Calculated properties

Ga5Al3As8 in Cm, at 4 GPa / optB86b-vdW / computed VBM–CBM gap: 1.0 eV
Co3Zn in Imm2 / r²SCAN / near-Fermi-level density of states (DOS, window half-width ≈ 0.2 eV): 0.758 states/eV per atom / avg. Fermi velocity vF: 2.860 10⁵ m/s / spin polarization P close to the Fermi level: -62.97 % / highest spin magnetic moment among all atomic sites: 1.815 Bohr magnetons
As5BGa2In2 in Imm2, Imm2-ordered, unlike-pair fraction 20% / r²SCAN / mean atomic volume: 23 Å^3/atom
Al4CoCuO8 in F-43m / GGA-PBEsol / E_form: -2.4 eV/atom
CoHf6Se2 in P-62m, +0.8% strain applied along the [1-100] axis / r²SCAN / mean ε_trans: -0.230 %
C22H18N4O6S2 in P21/c / MACE-MPA-0+D3(BJ) (machine-learned potential) / mean atomic volume: 11 Å^3/atom [observed: volume 9.99 Å³/atom (123 K, diffraction)]
La2Li3O6Y in C2/m / GGA-PBEsol / mean atomic volume: 17 Å^3/atom
MnPdSb4 in P2/m, parallel (FM) spin order / WC / magnetization M: 0.2 μB/atom
Cd4MgTe7Zn2 in Imm2, -1% strain applied along the [100] axis / r²SCAN / hole effective mass mh* harmonically averaged over directions: 0.274 m_0 / strain energy: 0.538 meV/atom / σ (uniaxial, tension positive): -0.466 GPa
As2Ni2Zr in I4/mmm, fixed ZrNi2P2 cell / GGA-PBEsol / R(589 nm): 54.21 % / n at 589 nm: 2.951 / optical extinction coefficient at a wavelength of 589 nm: 3.189 / n at 193 nm: 2.179 / optical extinction coefficient at a wavelength of 193 nm: 2.197
ordered In0.5Al0.5Cl3 in C2 / DD-PBE0 / energy at which optical absorption first reaches 10 per micrometre: 6.887 eV / R(589 nm): 7.292 % / n at 589 nm: 1.740 / optical extinction coefficient at a wavelength of 589 nm: 0.000 / n at 193 nm: 2.039 / optical extinction coefficient at a wavelength of 193 nm: 0.000
CuAu-type NiPt / LDA (VWN) / magnetization M: 0.4 μB/atom [observed: NiPt (disordered, Fm-3m): saturation moment per atom 0.25 μB (disordered, vibrating sample magnetometer)]
Co2Mn2Y in I4/mmm, (110) in-plane biaxial strain of -0.5% / MACE-MPA-0 (machine-learned potential) / strain energy: 0.415 meV/atom / mean in-plane normal stress in the tension-positive convention: -0.851 GPa
FePdPt4 in P4/mmm, ↑↑↓ spin order / r²SCAN / near-Fermi-level density of states (DOS, window half-width ≈ 0.4 eV): 1.117 states/eV per atom / spin polarization P close to the Fermi level: -6.72 % / highest spin magnetic moment among all atomic sites: 3.401 Bohr magnetons
Cu6NbY2 in P6/mmm / PET-OMat-S (machine-learned potential) / arithmetic mean of the Voigt and Reuss shear moduli: 27.87 GPa / Hill Young's modulus EH: 75.82 GPa / single-crystal elastic constant C11: 166.9 GPa / single-crystal elastic constant C12: 95.66 GPa / single-crystal elastic constant C13: 69.89 GPa / single-crystal elastic constant C33: 85.22 GPa
Pb3S4Sn in Cmmm, 6 GPa / GGA-PBEsol / mean atomic volume: 23 Å^3/atom
Br12Pb3Rb4Sn in I4/m / GGA-PBEsol / mean atomic volume: 38 Å^3/atom
BiFeO3 in P4mm, +2.4% uniaxial strain along [110] / B3PW91 / highest spin magnetic moment among all atomic sites: 4.029 Bohr magnetons [observed: BiFeO3 (R3c): ordered moment 3.9 μB (for Fe, give or take 0.2, including the spin that spreads onto neighbouring oxygen, at 5 K, by inelastic neutron scattering, on a single crystal)]
MnO3Te in P2_1/c / r²SCAN (remark: not the ground state) / mean atomic volume: 16 Å^3/atom
Nb5W4 in I4/mmm / GGA-PBEsol / near-Fermi-level density of states (DOS, window half-width ≈ 0.2 eV): 0.745 states/eV per atom
AlAs7Ga6InSb in Cm, -0.5% strain applied along the [001] axis / GFN1-xTB (tight binding) / mean atomic volume: 24 Å^3/atom
TiFe4Ir in F-43m / MACE-MPA-0 (machine-learned potential) / E_form: -0.2 eV/atom
BiS4Ta in C2/m / MS0 / near-Fermi-level density of states (DOS, window half-width ≈ 0.2 eV): 0.086 states/eV per atom
MnCu4Al5 in P4/mmm, -1.5% biaxial strain in the (100) plane / GGA-PBEsol / mean atomic volume: 13 Å^3/atom
Ni2Ru3Sc6 in Immm / GGA-PBEsol / lowest zone-centre optic mode frequency (negative when imaginary): 96.66 cm⁻¹
Al5Ni3 in C2/m / r²SCAN / mean atomic volume: 13 Å^3/atom
AlAs8GaIn6 in Amm2 / MACE-MPA-0 (machine-learned potential) / bulk modulus B: 56 GPa
CuTa in P2_1/m / GGA-PBEsol (remark: doubtful: it relaxed to a cell whose proportions differ from the given one's by over 8%) / E_form: 0.1 eV/atom
C3H5NTe2 in P-1 / rVV10 / bulk modulus B: 12 GPa
Mo3ReSn4W4 in Amm2 / PET-MAD-S 1.6 (machine-learned potential) / mean atomic volume: 19 Å^3/atom
Ga2O7Si2 in C2/m, fixed In2Si2O7 cell / GGA-PBEsol / computed VBM–CBM gap: 2.0 eV
Bi2PbSe2Te2 in P2/m / r²SCAN+rVV10 / unit-cell edge length a: 7.445 angstrom / length of lattice vector b: 4.326 angstrom / lattice constant c: 14.24 angstrom / ρ_calc: 7.668 g/cm³ / mean nearest-neighbour distance: 3.003 angstrom / conventional unit-cell parameter β: 101.4 degrees